First-principles data

We ran HSE on wurtzite-stannite HgCu2SiS4 and found that its calculated direct band gap is 1.64 eV and its calculated SOC-corrected band gap is 1.64 eV.

We ran r²SCAN on pyrophanite (manganese(II) titanate) and found that its net magnetization is 0.00 μB/atom.

We ran HSE on Pb5Ta3O12F in P63/m and found that its calculated bandgap energy is 4.50 eV.

We ran HSE on Sc4Y3LaO12 in Pm and found that its average volume per atom is 12.5 A^3/atom.

We ran an optimally tuned hybrid with spin-orbit coupling on In2Ti2O7 in Fd-3m and found that its calculated bandgap energy is 2.16 eV.

We ran r²SCAN on WYC2 in Pnma and found that its ΔHf is -0.38 eV/atom.

We ran the study of doping limits (r2SCAN, against HSE06's band edges) on ordered Cd0.8Zn0.2S in R3m and found that its n-type doping limit below the conduction band minimum is -0.54 eV, its VBM-referenced Fermi energy at the hole-doping limit is 0.00 eV and its higher of the two doping limits, each measured into the gap from its band edge is 0.00 eV.

We ran r²SCAN on NiThBN in P4/nmm and found that its average volume per atom is 12.6 A^3/atom.

When the (201) surface of Sc3InS in Pnma is calculated with r²SCAN (remark: on the In side of (201), next to Sc), the activation barrier Ea for NH3(ads) dissociation calculated with the r2SCAN functional is 0.52 eV, the NH3 dissociation TS energy (r2SCAN) is -0.786 eV and the E_ads(dissociated NH3, adjacent fragments, r2SCAN) is -2.63 eV.

We ran HSE on ZrCaGeO5 in P-1 and found that its ΔHf is -2.84 eV/atom.

When Ge on Cu's site in Cu2HgIn2S5 in Cm is calculated with a hydrogen-like model (on r2SCAN's band mass) (remark: a hydrogen-like estimate), the donor transition level below the conduction band minimum is 0.01 eV.

When the (301) surface of β-Ta in P42/mnm is calculated with GGA-PBEsol, the surface energy σ is 2.88 J m⁻². When Ta (Im-3m) is measured, the mean surface energy is 2.5 J/m² (solid at melting point).

We ran r²SCAN on AuSi15C16 in I-43m and found that its mass density is 3.96 g/cc, its energy relative to competing phases is 179 meV per atom and its E_coh is 6.20 eV/atom.

When Al31Ge16SbTe16 in P2 is calculated with HSEsol, the average volume per atom is 26.4 A^3/atom.

We ran r²SCAN on a (301) slab of AlKSe2 in I4/mcm and found that its surface energy σ is 0.32 J m⁻².

We ran r2SCAN+rVV10 on Mg3TiO8B2 in Pmc21 and found that its mass density is 3.36 g/cc, its energy relative to competing phases is 9 meV per atom and its E_coh is 6.29 eV/atom. In the lab, Mg3TiO8B2 (warwickite, Pnma) shows a density of 3.35 g/cm³.

We ran r²SCAN on Ti3ReRh2 in P4/mmm and found that its mass density is 9.97 g/cc, its energy relative to competing phases is 7 meV per atom and its DOS at EF is 0.59 per eV per atom.

We ran r²SCAN on CaAu2O4 in I41/a and found that its K0 is 114 GPa.

We ran HSE on gallium(II) telluride in R-3m and found that its calculated direct band gap is 1.02 eV and its calculated SOC-corrected band gap is 0.49 eV. Experiment gives GaTe (P63/mmc) a smallest direct gap of 1.45 eV (film, optical transmission). Experiment gives GaTe (layered, C2/m) a band gap of 1.8 eV (0 K).

When Al15GaC8S8 in C2 is calculated with r2SCANh, the calculated SOC-corrected band gap is 2.60 eV, the mass density is 2.83 g/cc and the energy relative to competing phases is 13 meV per atom.

When Ta2Bi4O11 in P-1 is calculated with an optimally tuned hybrid (PBE-based), the tuned short-range Fock exchange fraction α is 21.8 % and the second central moment of the Wannier function used in the tuning procedure is 1.17 Å².

When Pt3Se4 in R-3m is calculated with r2SCAN+D4, the K0 is 64 GPa.

When Y16MgRu15O48 in P-1 is calculated with r²SCAN, the mass density is 6.77 g/cc, the energy relative to competing phases is 72 meV per atom and the E_coh is 6.22 eV/atom.

We ran r²SCAN on CaHfPt in P4/nmm and found that its mass density is 9.11 g/cc, its energy relative to competing phases is 8 meV per atom, its E_coh is 5.55 eV/atom and its DOS at EF is 0.77 per eV per atom.

We ran r2SCAN+rVV10 on Cd3Te2Se in Imm2 and found that its flatness of the Wulff polyhedron is 1.07.

When Ni3MnGe2 in P21/m is calculated with r2SCAN+rVV10, the mass density is 8.40 g/cc, the energy relative to competing phases is 28 meV per atom, the E_coh is 4.68 eV/atom and the DOS at EF is 0.50 per eV per atom.

We ran r²SCAN on Sr5Si2P in I4/mcm and found that its ΔHf is -0.69 eV/atom.

We ran HSE on V4TlO8 in Cm and found that its ΔHf is -2.43 eV/atom.

When inverse perovskite InLa3O is calculated with r2SCAN+rVV10, the K0 is 73 GPa.

When GeAs4Se4 in P-3m1 is calculated with r2SCAN+rVV10, the net magnetization is 0.00 μB/atom.

We ran r2SCAN+rVV10 on a (110) slab of GdLi3Br6 in C2 and found that its surface energy σ is 0.22 J m⁻².

When O3-sodium chromium oxide in R-3m (gap: own, wavelength: 589, thickness: 500) is calculated with r2SCAN+U with independent particles and r2SCAN+U's gap, at 589 nm, the refractive index at 589 nm (for photon energies below the direct gap) is 2.14 and the double refraction at 589 nm (if that is longer than the direct-gap wavelength) is 0.222.